Simulation summary

Compound	Symmetry	Case	Theory	Remark	Result	expt.
GaH5Rb2	I4mm	-	HSE06	-	computed bandgap 2.52 eV	-
Br6IrLiNa2	P-3m1	-	HSE06	-	computed direct gap Eg,dir 3.196 eV; orientationally averaged effective hole mass (harmonic average) 2.049 m_0	-
BGa5Sb6	Pmm2	-	WC	doubtful: it includes the strain energy of another functional's geometry	formation energy 0.01 eV atom⁻¹	-
Pd5Pt	P4/mmm	-	r2SCAN	without LO-TO splitting	highest-frequency Γ mode without LO–TO splitting 214 1/cm	-
cubic AgBiCl6Cs2	-	-	PBE0@PBE	-	computed bandgap 3.59 eV	band gap 2.5 eV (single crystal, diffuse reflectance)
Cd5Mn3Se4Te4	R3m	-	MACE-MPA-0 (machine-learned potential)	not the ground state	bulk modulus B0 39 GPa	-
CsNaS	P6_3/mmc	-	PBEsol	-	static refractive index n(0) averaged over directions 1.972; ne − no 0.082	-
BKS4Si	I-4	-	PBEsol	-	bulk modulus B0 42 GPa	-
B4P3Sb	P3m1	-	PBEsol	-	volume 13.0 A^3/atom	-
BeTe	F-43m	+1.12% shear strain between [110] and [001]	r2SCAN	-	E_strain 0.462 meV/atom; shearing stress 0.582 GPa	-
O7Si2Y2	P2_1/m	-	r²SCAN+D3(BJ)-ATM	-	formation energy -3.54 eV atom⁻¹	-
ZrTi2GeO8	I-4	-	PBEsol0	-	computed bandgap 4.96 eV	-
Hf4IrAu	P4/mmm	-	PET-OMat-S (machine-learned potential)	without LO-TO splitting	highest-frequency Γ mode without LO–TO splitting 172 1/cm	-
InB2AlP4	Pm	-	PBEsol	-	formation energy -0.03 eV atom⁻¹	-
Rb2SeBr4	I4/mmm	-	SG4	-	electron effective mass 0.71 m_0	-
NaPbIrH6	F-43m	-	HSE06	-	computed direct gap Eg,dir 2.965 eV	-
LiSe5S3	P1	-	rVV10	-	average nearest-neighbor distance for sulfur atoms 2.085 Å	-
CaNRh	P4_2/mmc	-	PBEsol	-	lowest zone-center optical phonon frequency (negative if imaginary) 89.25 1/cm	-
ordered AgZnInTe1.5Se1.5	P1	-	r2SCAN	-	highest Γ-point phonon frequency of the simulation cell 215.6 1/cm; enthalpy of mixing ΔH_mix from the Cm end members AgZnInTe3 and AgZnInSe3 10.69 meV/atom	-
ordered Cd0.75Zn0.25S0.5Te0.5	P3m1	-	r2SCAN	without LO-TO splitting	highest-frequency Γ mode without LO–TO splitting 306 1/cm	-
In2BAl2Sb5	Imm2	-	PET-OMat-S (machine-learned potential)	-	formation energy 0.06 eV atom⁻¹	-
AuCa2P	Fm-3m	on the lattice of Ba2AuP	r2SCAN	-	average nearest-neighbor distance ⟨dNN⟩ 3.411 Å; average nearest-neighbor distance at the 8-coordinate Ca site 3.411 Å	-
La2AsS	P4/mmm	-	SevenNet-0 (machine-learned potential)	-	formation energy -1.90 eV atom⁻¹	-
AgF6GaSn	P3	-	r2SCAN	-	computed direct gap Eg,dir 4.306 eV	-
CdAl4As4Se	R3m	on the lattice of CdAl4As4S	HSE06	-	computed direct gap Eg,dir 2.591 eV	-
Ga6HfMg	P4/mmm	-	MACE-MPA-0 (machine-learned potential)	-	elastic tensor component C44 26.28 GPa; Voigt-Reuss-Hill Poisson ratio ν_VRH 0.356; aggregate compressional wave velocity VP 3.845 km/s; vt (polycrystal) 1.816 km/s; Debye temperature derived from elastic moduli 233.8 K	-
BaIn3Mg	I-4m2	-	PBEsol+D3(BJ)	-	volume 27.0 A^3/atom	-
AgAu2Zn	Cmmm	-	PET-OMAD-S (machine-learned potential)	-	formation energy -0.13 eV atom⁻¹	-
HLaS2	P2_1/m	-3% uniaxial strain along [100]	r2SCAN	-	lowest zone-center optical phonon frequency (negative if imaginary) 69.41 1/cm	-
Cd2S2Se2Ti	Fmm2	-	r²SCAN+rVV10	-	computed bandgap 1.47 eV	-
Hg4Al	Immm	-	PBEsol	without LO-TO splitting	highest-frequency Γ mode without LO–TO splitting 127 1/cm	-
H4KMgRb	I4mm	-	r2SCAN	-	formation energy -0.34 eV atom⁻¹	-